First-principles data

chromium(II) chloride in Pnnm by r2SCANh -> spin moment at the Cr site 3.44 μ_B; vs expt.: ordered moment = 3.68 μB (for Cr, 4.2 K)
Sr3Cr2O8 in R-3m by PBE+U -> spin moment at the Cr site 0.78 μ_B
Cr23C6 in Fm-3m by r2SCANh -> spin moment at the Cr site 3.46 μ_B
α-chromia by HSE06+D3 -> spin moment at the Cr site 2.40 μ_B; vs expt.: ordered moment = 2.48 μB (for Cr, spherical neutron polarimetry)
mercury chromium selenide in Fd-3m by AM05 -> spin moment at the Cr site 2.80 μ_B; vs expt.: ordered moment = 3 μB (for Cr, 2 K, saturation magnetization per Cr ion)
ZnCr2O4 in Fd-3m by r2SCAN0 -> spin moment at the Cr site 2.47 μ_B
Sc3CrO6 in R-3 by HSE06+D3 -> spin moment at the Cr site 2.45 μ_B
NaCrSi2O6 in C2/c by r2SCAN+D3 -> spin moment at the Cr site 2.40 μ_B; vs expt.: ordered moment = 2.3 μB (for Cr)
1T-chromium ditelluride by optB88-vdW -> spin moment at the Cr site 2.72 μ_B
dichromium nitride in P-31m by MS2 -> spin moment at the Cr site 1.63 μ_B
tongbaite (chrome carbide) by SCAN -> spin moment at the Cr site 1.53 μ_B, spin moment at the C site 0.08 μ_B
Cr2GeC MAX phase in P63/mmc by B3LYP -> spin moment at the Cr site 2.34 μ_B
spinel ZnCr2Se4 by r2SCAN-L -> spin moment at the Cr site 2.80 μ_B; vs expt.: ordered moment = 3 μB (for Cr, 4.2 K)
pseudo-hollandite TlCr5Se8 by vdW-DF-cx -> spin moment at the Cr site 2.66 μ_B
rock salt chromium nitride by BEEF-vdW -> spin moment at the Cr site 2.19 μ_B; vs expt.: ordered moment = 2.4 μB (for Cr, in the orthorhombic phase below the Néel point, by neutron diffraction)
chromium diantimonide in Pnnm by optB86b-vdW -> spin moment at the Cr site 2.57 μ_B; vs expt.: ordered moment = 1.9 μB (orthorhombic marcasite, for Cr, neutron diffraction)